{"compound": "MoN2F4", "space_group": "P-1, no. 2", "system": "at 4 GPa", "method": "PBEsol+SOC", "maximum spin magnetic moment on a single atom [μB]": 1.707, "max. abs. orbital moment on a single atom [μB]": 0.153}
{"compound": "Ba-Mn-Bi compound BaMn2Bi2", "space_group": "P-3m1, no. 164", "method": "HISS", "remark": "not the ground state", "maximum spin magnetic moment on a single atom [μB]": 4.799, "expt.": "BaMn2Bi2 (ThCr2Si2-type, I4/mmm): ordered moment 3.83 μB (single crystal, for Mn, 4 K, single-crystal neutron diffraction)"}
{"compound": "calcium manganese fluoride CaMnF6", "space_group": "R-3, no. 148", "system": "+0.5% biaxial strain in the (0001) plane", "method": "HISS", "maximum spin magnetic moment on a single atom [μB]": 2.653}
{"compound": "FeC2N2S2", "space_group": "C2/m, no. 12", "system": "-0.75% uniaxial strain along [100]", "method": "r2SCAN", "remark": "not the ground state", "maximum spin magnetic moment on a single atom [μB]": 3.388, "expt.": "unstrained FeC2N2S2 (C2/m): ordered moment 4.95 μB (for Fe, 10 K, neutron powder diffraction)"}
{"compound": "zinc chromium fluoride ZnCrF6", "space_group": "R-3, no. 148", "system": "+1.2% uniaxial strain along [0001]", "method": "mBJ", "maximum spin magnetic moment on a single atom [μB]": 1.601}
{"compound": "rubidium manganese iodide Rb2MnI4", "space_group": "I4/mmm, no. 139", "system": "-1.5% biaxial strain in the (001) plane", "method": "optB86b-vdW+U", "maximum spin magnetic moment on a single atom [μB]": 4.578}
{"compound": "barium iridium palladium oxide BaIrPdO6", "space_group": "P312, no. 149", "system": "-2.4% biaxial strain in the (0001) plane, other dimensions held", "method": "MS1", "maximum spin magnetic moment on a single atom [μB]": 1.403, "strain energy [meV per atom]": 16.49, "average of the two in-plane principal stresses (tension taken as positive) [GPa]": -6.945}
{"compound": "strontium molybdenum fluoride SrMoF6", "space_group": "P312, no. 149", "system": "+0.8% biaxial strain in the (11-20) plane", "method": "mBJ", "maximum spin magnetic moment on a single atom [μB]": 1.728}
{"compound": "RuNO2F6", "space_group": "Cmmm, no. 65", "system": "at 3 GPa", "method": "r2SCAN+D3(BJ)", "maximum spin magnetic moment on a single atom [μB]": 1.811}
{"compound": "cobalt zinc telluride CoZn3Te4", "space_group": "P-42m, no. 111", "method": "LDA", "maximum spin magnetic moment on a single atom [μB]": 2.004}
{"compound": "Ni4SnSiO8", "space_group": "F-43m, no. 216", "system": "at 8 GPa", "method": "HSE06", "maximum spin magnetic moment on a single atom [μB]": 1.724}
{"compound": "stannite-type CuMn2InSe4", "space_group": "I-42m", "system": "-2.25% biaxial strain in the (001) plane", "method": "TASK", "maximum spin magnetic moment on a single atom [μB]": 4.419}
{"compound": "MnAlF5", "space_group": "Immm", "method": "LDA", "maximum spin magnetic moment on a single atom [μB]": 4.557, "expt.": "MnAlF5 (phase not stated): ordered moment 4.05 μB (for Mn, 1.2 K)"}
{"compound": "TlFeB2O6", "space_group": "R-3, no. 148", "system": "on the lattice of InFeB2O6", "method": "PBEsol", "maximum spin magnetic moment on a single atom [μB]": 3.924}
{"compound": "ilmenite-type sodium manganese trichloride", "system": "-3% biaxial strain in the (11-20) plane", "method": "optB86b-vdW", "maximum spin magnetic moment on a single atom [μB]": 4.430}
{"compound": "CaMnCr4Se8", "space_group": "F-43m", "system": "+1% uniaxial strain along [111], other dimensions held", "method": "HISS", "maximum spin magnetic moment on a single atom [μB]": 4.620, "strain energy [meV per atom]": 0.778, "stress along the uniaxial loading direction (positive for tension) [GPa]": 1.083}